Crystal & Symmetry & Case & Method & Remark & Result & lab value \\
\hline
NaCl-type MgSe & - & - & MACE-MPA-0 (machine-learned potential) & - & volume 20.8 Å³ per atom & - \\
InGaAl₂O₆ & Cm, no. 8 & - & DFT-LDA & - & formation energy -2.60 eV per atom & - \\
cubic GaN & - & (110) face, 7.9 Å film & HSE06@PBE & - & ionization energy 6.63 eV & GaN (P63mc): ionisation energy = 7.5 eV (p-type; sum of electron affinity and band gap) \\
Sb₂STe₂ & C2/m, no. 12 & - & r2SCAN+D3(BJ) & - & lattice constant a 15.29 Å; lattice constant b 4.124 Å; lattice constant c 9.746 Å; β of the conventional cell 96.25 ° & - \\
InBP₂ & P3m1, no. 156 & (11-20) face, 5.5 Å film & r2SCAN+SOC & - & work function 5.05 eV & - \\
MnP-type NiSi & - & - & r2SCAN meta-GGA & doubtful: the k-mesh, or the interpolation on it, may be too coarse & lattice constant a 5.102 Å; lattice constant b 3.357 Å; lattice constant c 5.555 Å & a = 5.178, b = 3.331 Å (orthorhombic Pnma, Pnma setting, powder XRD, on the paper's own axes) \\
Cd & I4/mmm, no. 139 & (100) face, 13.4 Å film & DFT (PBEsol) & - & work function 3.95 eV & Cd (P63/mmc): work function = 4.11 eV (photoelectric) \\
antiperovskite Ti₃TlC & - & - & DFT (PBEsol) & - & lattice constant a 4.209 Å & a = 4.209 Å (cubic antiperovskite) \\
CoB & Pnma, no. 62 & (100) face, 10.2 Å film & rVV10 & doubtful & density of states within about 0.2 eV of the Fermi level 0.588 states/eV per atom & - \\
RbYCdAs₂ & Cmc2₁, no. 36 & (010) face, 15.0 Å film & PBE0@PBE & - & calculated band gap 1.62 eV & - \\
ordered Sn₀.₅Si₀.₅O₂ & I4₁/amd, no. 141 & (110) face, 7.0 Å film & DFT (PBE) & - & surface energy 0.95 J/m² & - \\
Hf2TiC3 & I4/mmm & (110) surface, 11.3 Å film & r2SCAN meta-GGA & - & density of states within about 0.2 eV of the Fermi level 0.133 states/eV per atom & - \\
krutaite (CuSe₂) & - & - & r2SCAN meta-GGA & - & density of states within about 0.4 eV of the Fermi level 0.575 states/eV per atom & - \\
ordered Sn₀.₂₅Si₀.₇₅O₂ & C2/m, no. 12 & In atom occupying a Si lattice site (site 1 of 2), 1 in 9 & DFT (PBE) & doubtful: the moment doesn't fit the electron count, so bands are partly filled on this k-mesh & calculated widest gap near the Fermi level 2.303 eV; calculated gap between filled and empty levels 0.000 eV & - \\
rhombohedral LiNbO₃ & R3c, no. 161 & (11-20) face, 7.8 Å film & DFT-LDA & - & electron affinity 4.42 eV & LiNbO3 (R3c): electron affinity = 1.5 eV \\
TiSiO₄ & C2/m, no. 12 & (100) face, 4.4 Å film & DFT (PBE) & doubtful: it includes the strain energy of another functional's geometry & surface energy 1.01 J/m² & - \\
Ni3RuSi8 & Pm-3m & - & DFT (PBE) & - & lattice constant a 5.492 Å; density 5.030 g/cm³; mean distance to the nearest neighbour 2.369 Å; mean distance from Ni to its 8 nearest neighbours 2.364 Å & - \\
MnNiTi₂O₆ & R3, no. 146 & neutral Ni-on-Mn antisite defect, 40-atom cell & DFT (PBE) & - & net spin moment of the cell 9.001 μB; largest spin moment on one atom 4.225 μB & - \\
GdLaO3 & P3m1 & (11-20) surface, 5.7 Å film & DFT (PBEsol) & - & electron affinity 1.43 eV & - \\
WC-type MoC & - & - & DFT (PBEsol) & doubtful: it includes the strain energy of another functional's geometry & formation energy -0.22 eV per atom & formation enthalpy = -8.4 kJ/mol (simple hexagonal, 298 K) \\
Ge3Si7 & Cm & - & DFT-LDA & - & lattice constant a 12.80 Å; lattice constant b 3.864 Å; lattice constant c 9.452 Å & - \\
TaMoN₂ & P3, no. 143 & vanadium atom occupying a Mo lattice site (site 2 of 3), 1 in 9 & r2SCAN meta-GGA & - & lattice constant a 5.160 Å; lattice constant c 5.734 Å; mean distance from the doped site to its 6 nearest neighbours 2.105 Å; change in volume per atom -0.820 % & - \\
Nb₂CSn MAX phase & - & neutral Sn monovacancy, 32-atom cell & DFT (PBEsol) & - & mean outward shift of the defect site's first shell of neighbours -0.009 Å; largest shift of a host atom 0.075 Å & - \\
TiO₂(B) & - & (001) face, 19.0 Å film & DFT (PBE) & - & surface energy 0.40 J/m² & TiO2 (rutile, P42/mnm): mean surface energy = 2.2 J/m² (anhydrous surface) \\
thortveitite-type In2Ge2O7 & C2/m & N substituting for O (site 2 of 3), 4.76% N & DFT (PBE) & doubtful & largest spin moment on one atom 0.295 μB & - \\
Sr3AsBr3 & Pm-3m & - & DFT (PBEsol) & - & static dielectric constant 10.7 & - \\
MoSeTe & P-3m1 & - & rev-vdW-DF2 & - & volume 22.9 Å³ per atom & - \\
Cd2ZnSSe2 & Cm & (010) surface, 4.2 Å film & HSE06@PBE & - & electron affinity 3.53 eV & - \\
ZrTa3C4 & Pm-3m & - & DFT (PBE) & doubtful: it includes the strain energy of another functional's geometry & energy of mixing from TaC and ZrC in the Fm-3m structure -6.227 meV/atom & - \\
CsCl-type NiAl & - & (110) face, 10.1 Å film & DFT-LDA & - & work function 4.88 eV & work function = 4.81 eV (CsCl structure (B2), (110) face, photoemission low-energy cutoff) \\
MnPS₃ & C2/m, no. 12 & neutral Mn monovacancy, 30-atom cell & DFT-LDA & doubtful & calculated widest gap near the Fermi level 0.406 eV & undoped MnPS3 (C2/m): band gap = 3.0 eV \\
InGa₂P₃ & I-4m2, no. 119 & (100) face, 3.9 Å film & HSE06@PBE & - & electron affinity 3.39 eV & - \\